With DFT-r2SCAN, we obtain for the gold zinc arsenide AuZnAs [P6_3mc] a calculated band gap of 0.0 eV.
With PET-OMAD-S (machine-learned potential), we obtain for Mo4AuGeC2 [P-6m2] (-2.4% uniaxial strain along [11-20], other dimensions held) an energy relative to the unstrained cell of 7.937 meV/atom and a uniaxial stress, positive in tension of -7.980 GPa.
Calculations on ZrSSe [P63mc] with DFT-r2SCAN yield a hole mass (harmonic mean over directions) of 0.361 m_e.
Calculations on Mg3La3Pt2Ag intermetallic [P-62m] with DFT-r2SCAN yield a volume of 24 Å³/atom.
With HSE12s, we obtain for chromium diarsenide [Pnnm] (udud magnetic order) a calculated band gap of 0.0 eV.
With DFT-r2SCAN, we obtain for CrIr3Ru2 [Amm2] a lattice constant a of 4.278 Å, a lattice constant b of 2.705 Å, a lattice constant c of 14.05 Å, a density of 16.96 g/cm³, a mean distance to the nearest neighbour of 2.631 Å and a shortest distance from Ru to its first shell of neighbours of 2.609 Å.
With HSE06@PBE, we obtain for a freestanding sheet of BiSb3SeTe5 (uniaxial strain of +4% in the sheet plane, transverse to the shortest primitive vector, no Poisson relaxation) a calculated smallest direct gap of 1.250 eV.
Calculations on the potassium sodium plutonium chloride KNaPuCl6 [Cm] (+3% isotropic strain within the (001) plane) with DFT-PBEsol yield a volume of 30 Å³/atom.
With DFT-HSE06, we obtain for In4AlP3As2 [Imm2] (using the Ga4AlP3As2 cell parameters) a calculated band gap of 1.5 eV.
Calculations on C2H4As4 [Cc] with rVV10 yield a formation energy of 0.1 eV/atom.
With DFT-HSE06, we obtain for the magnesium cadmium sulfide MgCd3S4 [P-4m2] a calculated smallest direct gap of 2.555 eV.
Calculations on SiBi4Te7 [P-3m1] (+1.5% biaxial strain parallel to (0001), zero out-of-plane strain) with LC-ωPBE yield a calculated smallest direct gap of 4.820 eV.
Calculations on Cd2SeTe [P4/nmm] (under uniaxial strain of -1.5% in the [100] direction) with TM yield a density of states within about 0.2 eV of the Fermi level of 0.237 states/eV per atom.
With SevenNet-l3i5 (machine-learned potential), we obtain for B2 NiTi [Pm-3m] (under an applied pressure of 16 GPa) a volume of 13 Å³/atom. Measurements on NiTi (P21/m) at ambient pressure find a volume of 13.69 Å³/atom (diffraction).
Calculations on Ni2Se3 [R-3m] with r2SCAN+rVV10 yield a density of 6.756 g/cm³, a mean distance to the nearest neighbour of 2.345 Å, a lattice constant a of 3.542 Å, a lattice constant c of 48.08 Å and a mean distance from the Ni site to its 6 nearest neighbours of 2.373 Å.
Calculations on the calcium potassium selenide CaK2Se2 [P-3m1] (+1.6% biaxial strain parallel to (10-10), zero out-of-plane strain) with DFT (LDA) yield an electron effective mass of 0.24 m_e.
With DFT-PBEsol, we obtain for Sr2Ir intermetallic [Fm-3m] a formation energy of 0.0 eV/atom.
With DFT-r2SCAN, we obtain for the sodium aluminum selenide NaAlSe2 [P-3m1] a lowest optical phonon at the zone centre (negative if imaginary) of 123.2 cm⁻¹.
Calculations on CuZn7 intermetallic [Fm-3m] with SevenNet-0 (machine-learned potential) yield a lowest optical phonon at the zone centre (negative if imaginary) of 60.61 cm⁻¹.
Calculations on RhAu5 intermetallic [C2/m] with DFT-HSE06 yield a calculated band gap of 0.0 eV.
Calculations on Cu3Co4Ni5 [Pmm2] with EAM (force field) yield a shear modulus (Hill average) of 73.35 GPa, a Young's modulus (Hill average) of 192.1 GPa, a Poisson's ratio (Hill average) of 0.310, a longitudinal speed of sound in a polycrystal of 5.468 km/s, a transverse speed of sound in a polycrystal of 2.871 km/s and an elastic Debye temperature of 427.3 K.
With DFT-HSE06, we obtain for the platinum bismuth antimonide Pt3BiSb2 [Cmcm] a calculated band gap of 0.0 eV.
With r2SCAN+SOC, we obtain for the rubidium potassium phosphide RbK2P [P4/mmm] (ordering with P4/mmm symmetry, 33% of pairs unlike) (remark: doubtful: it includes the strain energy of another functional's geometry) an energy relative to the Fm-3m order of 320.8 meV/atom.
Calculations on aluminum telluride [I4_1md] with r2SCAN+D3(BJ) yield a hole mass (harmonic mean over directions) of 0.422 m_e.
With PET-OMat-S (machine-learned potential), we obtain for the lanthanum bismuth antimonide La5Bi4Sb [Immm] a lowest optical phonon at the zone centre (negative if imaginary) of 35.32 cm⁻¹.
With DFT-r2SCAN, we obtain for K6OSe2 [P-3m1] an electron effective mass of 0.34 m_e.
With MACE-MPA-0 (machine-learned potential), we obtain for HfPdAgAl intermetallic [F-43m] a formation energy of -0.5 eV/atom.
Calculations on the lutetium scandium niobium silicide LuScNb2Si2 [P2_1/m] with HSE03 yield a density of states within about 0.4 eV of the Fermi level of 0.625 states/eV per atom.
With DFT-PBEsol, we obtain for Ca2PtSn [Cmc21] a formation energy of -0.8 eV/atom.
With DFT-PBEsol, we obtain for SrPbTeO6 [P312] a bulk modulus of 86 GPa.
With SevenNet-0 (machine-learned potential), we obtain for La2AuHgSi2 [P-6m2] (remark: without LO-TO splitting) a highest zone-center phonon of 267 cm-1.
With DFT-r2SCAN, we obtain for Zr3Mo2C2N3 [R3m] (under an applied pressure of 5 GPa) (remark: doubtful) a lattice constant c of 37.98 Å.